Simulation summary

- Pb3Si5 (space group R3m): LDA (remark: without LO-TO splitting) maximum zone-center phonon frequency (no LO-TO splitting) 457 1/cm
- ordered Zn0.75Cd0.25S (space group P-43m): WC theoretical min. direct gap 1.617 eV [expt.: Zn0.75Cd0.25S (alloy, P63mc): band gap 3.2 eV (film, optical absorption)]
- CdGeP2 chalcopyrite: PBEsol theoretical band gap 0.83 eV [expt.: band gap 1.7 eV (single crystal, absorption edge and electroreflectance)]
- GeTiZn2 (space group C2/m): optB86b-vdW average DOS within approximately ±0.4 eV of the Fermi level 0.380 states/eV per atom
- Ag2CuS4Sb (space group I-4): HSE12 m_e* 0.19 m₀
- Ga4La2MgNi4Sc (space group C2/m): HSE06 theoretical band gap 0.00 eV
- F3HSi (space group Cmc21), under 6 GPa pressure: vdW-DF-cx (remark: without LO-TO splitting) maximum zone-center phonon frequency (no LO-TO splitting) 2365 1/cm
- O2Se (space group Pmc21), +3% strain applied along the [010] axis: r2SCAN+D3(BJ) lowest zone-centre optic mode frequency (negative when imaginary) 46.50 1/cm
- AlNaSe2 (space group I-42d): PBEsol static ε_r 8.3
- NaAgO2 (space group C2/m): HSE06 theoretical min. direct gap 2.732 eV
- AlAu3Ga2O6 (space group C2/m): LDA atomic volume 11.4 Å³/atom
- Cd3LiNaO4 (space group Cm): HSE06 (remark: without LO-TO splitting) maximum zone-center phonon frequency (no LO-TO splitting) 544 1/cm
- V2ZnZr3 (space group P4/mmm): r2SCAN+D3(BJ)-ATM (remark: not the ground state; doubtful) E_f 0.06 eV per atom
- Mg3Zn2Te5 (space group I-4m2), on the lattice of Cd3Zn2Te5: B1WC theoretical band gap 2.39 eV
- HfNiRhSn (space group F-43m): LDA (remark: without LO-TO splitting) maximum zone-center phonon frequency (no LO-TO splitting) 176 1/cm
- A15 GaV3 (space group Pm-3n): mBEEF E_f -0.23 eV per atom